Computed values

TaNbN (P4/nmm), -1% biaxial strain in the (110) plane / DFT (PBEsol) / lattice constant a: 3.118 Å / lattice constant c: 7.832 Å / density: 12.56 g/cm³ / mean distance to the nearest neighbour: 2.186 Å / shortest distance from Nb to its first shell of neighbours: 2.188 Å / longest distance from Nb to its first shell of neighbours: 2.188 Å
barium ditelluride (No. 140), +2% biaxial strain in the (001) plane / DFT (PBEsol) / lattice constant a: 7.208 Å / lattice constant c: 8.786 Å / density: 5.712 g/cm³ / mean distance to the nearest neighbour: 3.056 Å / shortest distance from Te to its first shell of neighbours: 2.806 Å / longest distance from Te to its first shell of neighbours: 2.806 Å [observed: unstrained BaTe2 (I4/mcm): a = 7.181, c = 8.898 Å (single crystal, single-crystal X-ray diffraction)]
ordered W0.5Mo0.5Se2 (No. 59), -0.5% biaxial strain in the (010) plane / PBE+D3(BJ) / lattice constant a: 3.264 Å / lattice constant b: 12.78 Å / lattice constant c: 5.654 Å / density: 8.388 g/cm³ / mean distance to the nearest neighbour: 2.528 Å / shortest distance from Mo to its first shell of neighbours: 2.526 Å
Sr2BiTaO6 (strontium bismuth tantalum oxide) (No. 25), at 8 GPa / DFT (PBEsol) / lattice constant a: 3.946 Å / lattice constant b: 7.588 Å / lattice constant c: 5.020 Å / density: 7.304 g/cm³ / mean distance to the nearest neighbour: 2.070 Å / shortest distance from Sr to its first shell of neighbours: 2.361 Å
AlB5N6 (Amm2) / PBE+D3(BJ) / lattice constant a: 6.626 Å / lattice constant b: 2.589 Å / lattice constant c: 13.75 Å / density: 2.324 g/cm³ / mean distance to the nearest neighbour: 1.475 Å
WTiO4 (tungsten titanium oxide) (No. 65), +1.5% uniaxial strain along [100] / DFT (PBE) / lattice constant a: 6.785 Å / lattice constant b: 6.933 Å / lattice constant c: 2.855 Å / density: 7.311 g/cm³ / mean distance to the nearest neighbour: 2.002 Å / shortest distance from W to its first shell of neighbours: 1.990 Å
CrS (P63/mmc) / DFT (PBEsol) / lattice constant a: 3.294 Å / lattice constant c: 5.660 Å / density: 5.247 g/cm³ / mean distance to the nearest neighbour: 2.371 Å [observed: a = 3.469, c = 5.786 Å (polycrystal, 295 K, X-ray powder diffraction), density = 4.85 g/cm³ (hexagonal)]
ordered In0.5Ga0.5P0.5As0.5 (No. 115), -2.4% biaxial strain in the (110) plane / DFT (PBE) / lattice constant a: 4.125 Å / lattice constant c: 11.46 Å / density: 4.950 g/cm³ / mean distance to the nearest neighbour: 2.482 Å / shortest distance from Ga to its first shell of neighbours: 2.426 Å / longest distance from Ga to its first shell of neighbours: 2.472 Å